First-principles data

Si6CSn5 in No. 8 by DFT (PBE) => lattice constant a 17.01 Å, lattice constant b 3.190 Å, lattice constant c 9.868 Å, density 4.805 g/cm³, mean distance to the nearest neighbour 2.356 Å, β of the conventional cell 92.68 °
orthorhombic barium titanate by rigid-ion Morse (force field) (remark: doubtful) => volume 12.8 Å³/atom; vs experiment: volume = 12.85 Å³/atom (diffraction)
Sn4SSe3 in No. 25 by r2SCAN+rVV10 => volume 26.5 Å³/atom
Ga2Al2PSb3 in Pm by DFT (PBEsol) => energy of formation -0.14 eV/atom
aluminum antimonide (AlSb) in No. 216, +1.6% [110] uniaxial strain by GW (G₀W₀@PBEsol) => computed band gap 1.56 eV; vs experiment: unstrained AlSb (sphalerite, F-43m): band gap = 1.58 eV (300 K, indirect)
KBiHfTiO6 in No. 216 by DFT (PBEsol) => computed smallest direct gap 1.293 eV
KYS2 in No. 166, at 3 GPa by HSEsol => computed band gap 3.13 eV; vs experiment: KYS2 (R-3m): band gap = 4.01 eV (doped, band edge in photoluminescence excitation)
Na2Zn3Te4 in No. 215, biaxially strained by +1% in the (111) plane by MACE-MPA-0 (machine-learned potential) => volume 31.8 Å³/atom